{"compound": "Zr3TiSe8", "space_group": "Pmm2", "method": "SevenNet-0 (machine-learned potential)", "remark": "doubtful: it relaxed to a cell whose proportions differ from the given one's by over 8%; without LO-TO splitting", "highest-frequency Γ mode without LO–TO splitting [cm-1]": 256}
{"compound": "Ca3SeTe2", "space_group": "P-6m2, no. 187", "method": "rev-vdW-DF2", "remark": "without LO-TO splitting", "highest-frequency Γ mode without LO–TO splitting [cm-1]": 258}
{"compound": "MoS2", "system": "two-dimensional crystal, +0.8% in-plane uniaxial strain perpendicular to the shortest lattice vector", "method": "DFT-PBEsol", "remark": "without LO-TO splitting", "highest-frequency Γ mode without LO–TO splitting [cm-1]": 471}
{"compound": "ordered Sn0.375Si0.625", "space_group": "Pm, no. 6", "method": "PET-OMAD-S (machine-learned potential)", "remark": "without LO-TO splitting", "highest-frequency Γ mode without LO–TO splitting [cm-1]": 462}
{"compound": "LiCrTiO4", "space_group": "Imma, no. 74", "method": "rigid-ion Morse (force field)", "remark": "without LO-TO splitting", "highest-frequency Γ mode without LO–TO splitting [cm-1]": 841, "expt.": "LiCrTiO4 (alloy, Fd-3m): highest zone-centre phonon = 665 cm⁻¹ (Raman)"}
{"compound": "ordered Al1.5Ga0.5O3", "space_group": "Cm, no. 8", "system": "ε_biax = -4.5% in the (010) plane", "method": "PET-MAD-S 1.6 (machine-learned potential)", "remark": "without LO-TO splitting", "highest-frequency Γ mode without LO–TO splitting [cm-1]": 903}
{"compound": "CaAl2ZrO6", "space_group": "P4/mmm, no. 123", "method": "MACE-MPA-0+D3(BJ) (machine-learned potential)", "remark": "without LO-TO splitting", "highest-frequency Γ mode without LO–TO splitting [cm-1]": 843}
{"compound": "CdHgSeTe", "space_group": "R3m, no. 160", "system": "3 GPa", "method": "DFT (r2SCAN)", "remark": "without LO-TO splitting", "highest-frequency Γ mode without LO–TO splitting [cm-1]": 174}
{"compound": "LiInS2", "space_group": "P3m1, no. 156", "method": "SevenNet-l3i5 (machine-learned potential)", "remark": "without LO-TO splitting", "highest-frequency Γ mode without LO–TO splitting [cm-1]": 398, "expt.": "LiInS2 (Pna21): highest zone-centre phonon = 400.4 cm⁻¹ (single crystal, polarized infrared reflectivity fit)"}
{"compound": "BN", "space_group": "Fmm2, no. 42", "system": "ε_biax = +2.4% in the (010) plane", "method": "DFT (LDA)", "remark": "without LO-TO splitting", "highest-frequency Γ mode without LO–TO splitting [cm-1]": 1285, "expt.": "unstrained BN (hexagonal, AA' stacking, P63/mmc): highest zone-centre phonon = 1367 cm⁻¹ (infrared spectroscopy)"}
{"compound": "beta-MgCl2", "system": "ε_biax = +1.5% in the (0001) plane", "method": "PBEsol+D3(BJ)", "remark": "without LO-TO splitting", "highest-frequency Γ mode without LO–TO splitting [cm-1]": 361}
{"compound": "InAl5N3P3", "space_group": "P3m1, no. 156", "method": "PET-OMAD-S (machine-learned potential)", "remark": "without LO-TO splitting", "highest-frequency Γ mode without LO–TO splitting [cm-1]": 672}
{"compound": "ordered Mg0.5Cd0.5Te", "space_group": "R3m, no. 160", "system": "constrained to the MgZnTe2 lattice", "method": "DFT (r2SCAN)", "remark": "without LO-TO splitting", "highest-frequency Γ mode without LO–TO splitting [cm-1]": 290}
{"compound": "MgSe", "space_group": "P63mc", "method": "DFT-PBE", "remark": "without LO-TO splitting", "highest-frequency Γ mode without LO–TO splitting [cm-1]": 321}
{"compound": "Rb2TaNbO6", "space_group": "Pmm2", "method": "SevenNet-l3i5 (machine-learned potential)", "remark": "without LO-TO splitting", "highest-frequency Γ mode without LO–TO splitting [cm-1]": 813}
{"compound": "ordered ZnSe0.5Te0.5", "space_group": "P3m1, no. 156", "system": "ε = +3% along [0001], all other strain components zero", "method": "DFT-PBE", "remark": "without LO-TO splitting", "highest-frequency Γ mode without LO–TO splitting [cm-1]": 181}